Formula; Symmetry; System; Theory; Remark; Result; experiment
BiSb3Te6; P1; neutral Te vacancy (site 2 of 6), 30-atom cell, from the pure elements; r²SCAN+D3(BJ)-ATM; doubtful: it includes the strain energy of another functional's geometry; formation energy 1.56 eV; -
BaSrZrTiO6; F-43m; -; PBE+U; -; elastic Debye temperature 570.5 K; -
Mn9Ag2IrN3; P-3m1; -; SevenNet-l3i5 (machine-learned potential); -; formation energy -0.15 eV per atom; -
AuCuSn2; P-3m1; (11-20) surface, 6.3 Å film; SevenNet-l3i5 (machine-learned potential); -; surface energy 0.58 J/m²; -
HfTaS2Te2; P2/m; -; PBE+D3(BJ); -; density of states within about 0.2 eV of the Fermi level 0.491 states/eV per atom; -
ordered Hf0.5Ti0.5O2; Pmmm; -; PBE; -; formation energy -3.25 eV per atom; HfTiO4 (orthorhombic alpha-PbO2 type, disordered, Pbcn): formation enthalpy -2034 kJ/mol, or -3.513 eV/atom (powder, 298 K, oxide-melt solution calorimetry with tabulated oxide enthalpies)
4H hexagonal elemental silver; -; (0001) surface, 7.0 Å film; PW91; doubtful; density of states within about 0.2 eV of the Fermi level 0.301 states/eV per atom; -
P2TaNbO8; Immm; -; r2SCAN; doubtful: the cell and its end members may not have kept one structure; energy of mixing from PTaO4 and PNbO4 in the Cmmm structure -4.381 meV/atom; -